First-principles data

Task: estimate the HSEsol result for cubic TiNbMoCu (F-43m, no. 216) (+0.5% equibiaxial strain in (001)).
Answer: calculated energy gap 0.00 eV

Task: estimate the GGA-PBEsol result for orthorhombic AgNi3Al4 (Cmmm, no. 65).
Answer: lowest optical phonon frequency at Γ (imaginary shown as negative) 91.19 cm⁻¹, total EPC strength λ 0.311 and electron MFP at 300 K 12.55 nm

Q: What does GGA-PBEsol give for La2TaVO8 (I-4m2)?
A: The polycrystalline shear wave velocity is 2.458 km s⁻¹ and the ΘD (elastic) is 329.7 K.

Task: estimate the GGA-PBEsol result for cubic Mg3ZnSe4 (P-43m, no. 215) (10 GPa).
Answer: static dielectric constant ε0 7.0

Q: What does GGA-PBEsol give for Ni3B (R-3c) (remark: without LO-TO splitting)?
A: The maximum zone-center phonon frequency (no LO-TO splitting) is 695 cm⁻¹.

Q: What does PET-OMat-S (machine-learned potential) give for Nb2Cu (I4/mcm)?
A: The lowest optical phonon frequency at Γ (imaginary shown as negative) is 99.75 cm⁻¹.

Task: estimate the LDA result for tetragonal Cs2SnCl3I (I4mm, no. 107) (remark: doubtful: it includes the strain energy of another functional's geometry).
Answer: ΔEf -1.66 eV atom⁻¹

Task: estimate the PBEsol+D3(BJ) result for tetragonal AgZn2InSe4 (I-42m, no. 121) (lattice parameters set to AgZn2InS4 values).
Answer: lowest optical phonon frequency at Γ (imaginary shown as negative) -50.69 cm⁻¹

Task: estimate the HSE result for tetragonal Mg2SSe (I-42d, no. 122).
Answer: calculated direct gap Eg,dir 3.986 eV

Task: estimate the GGA-PBEsol result for Sn4SiGe3 (P3m1).
Answer: V/N 28.1 Å3/atom

Task: estimate the GFN1-xTB (tight binding) result for orthorhombic dititanium nitride (Cmcm, no. 63) (remark: doubtful: it relaxed to a cell whose proportions differ from the given one's by over 8%).
Answer: bulk modulus K 195 GPa

Task: estimate the r2SCAN+SOC result for tetragonal Rh2PdAuNi4Ge4 (I4mm, no. 107).
Answer: average DOS within approximately ±0.4 eV of the Fermi level 0.303 states/eV per atom

Task: estimate the HSE06+BSE result for cubic Ra2ZrSnO6 (Fm-3m, no. 225).
Answer: refractive index at λ = 589 nm from the Bethe–Salpeter equation 2.193

Q: What does GGA-PBEsol give for D1a WNi4?
A: The calculated energy gap is 0.00 eV.

Task: estimate the PET-OMAD-S (machine-learned potential) result for tetragonal LaCu2GaGe (I4mm, no. 107) (remark: without LO-TO splitting).
Answer: maximum zone-center phonon frequency (no LO-TO splitting) 204 cm⁻¹

Task: estimate the revTPSS result for hexagonal Hf4SeS (P-6m2, no. 187).
Answer: ΔEf -0.98 eV atom⁻¹

Task: estimate the SevenNet-l3i5 (machine-learned potential) result for orthorhombic CdCoCu4O6 (Pmm2, no. 25) (remark: not the ground state).
Answer: lowest optical phonon frequency at Γ (imaginary shown as negative) 65.87 cm⁻¹

Q: What does SCAN give for tetragonal Rb2Ca2SbBi (P4mm, no. 99) (remark: doubtful)?
A: The hole effective mass (harmonic mean over directions) is 2.567 mₑ.

Q: What does GGA-PBEsol give for Mg4GeSe2S3 (Cm)?
A: The ΔEf is -1.15 eV atom⁻¹.

Q: What does r²SCAN give for cubic Sr4As (Pm-3m, no. 221) (lattice parameters set to Ba4As values)?
A: The average nearest-neighbor distance ⟨dNN⟩ is 3.554 Å and the average Sr-site bond length (first coordination sphere) is 4.188 Å.

Task: estimate the r2SCAN+rVV10 result for tetragonal Ta2Ni4Al3Ga3 (I4/mmm, no. 139) (lattice parameters set to V2Ni4Al3Ga3 values).
Answer: calculated energy gap 0.00 eV

Task: estimate the r²SCAN result for NaGaO2 (R-3m).
Answer: ΔEf -1.74 eV atom⁻¹

Q: What does GGA-PBEsol give for orthorhombic BeHg2Cd2S5 (Imm2, no. 44)?
A: The V/N is 22.5 Å3/atom.

Task: estimate the GGA-PBEsol result for monoclinic SiGe3C6 (Cm, no. 8).
Answer: ΔEf 0.85 eV atom⁻¹

Q: What does GGA-PBEsol give for hexagonal NbRu3 (P6_3/mmc, no. 194)?
A: The V/N is 14.3 Å3/atom.

Q: What does SevenNet-0 (machine-learned potential) give for Hf2GaBi3 (P-4m2) (at 3 GPa)?
A: The V/N is 23.8 Å3/atom.

Task: estimate the r²SCAN result for cubic ScNi5 (F-43m, no. 216).
Answer: V/N 12.0 Å3/atom
In the lab, ScNi5 (P6/mmm) shows a volume of 12.34 Å³/atom (diffraction).

Q: What does r²SCAN give for rhombohedral RbCrF6 (R-3, no. 148) (-1.2% equibiaxial strain in (0001))?
A: The lattice constant a is 7.368 Å, the c is 7.477 Å, the calculated density is 3.564 g/cm^3, the average nearest-neighbor distance ⟨dNN⟩ is 1.910 Å, the shortest F–X distance (X in the first shell) is 1.768 Å and the maximum first-shell bond length around fluorine is 1.768 Å.

Task: estimate the rVV10 result for rhombohedral aluminum trichloride (R-3, no. 148) (4.5 GPa).
Answer: calculated direct gap Eg,dir 5.271 eV

Task: estimate the HSE12s+SOC result for cubic HfCu3S4 (P-43m, no. 215) (remark: doubtful: the average over energy may be far from the value at the Fermi level itself, and can even change the other way).
Answer: average DOS within approximately ±0.2 eV of the Fermi level 0.857 states/eV per atom

Q: What does GGA-PBEsol give for half-Heusler yttrium platinum antimonide (under uniaxial strain of -0.75% in the [111] direction)?
A: The V/N is 23.1 Å3/atom.
Measurements on unstrained YPtSb (F-43m) find a volume of 23.05 Å³/atom (diffraction).

Q: What does r2SCAN+SOC give for orthorhombic TiGe (Cmcm, no. 63)?
A: The V/N is 16.0 Å3/atom.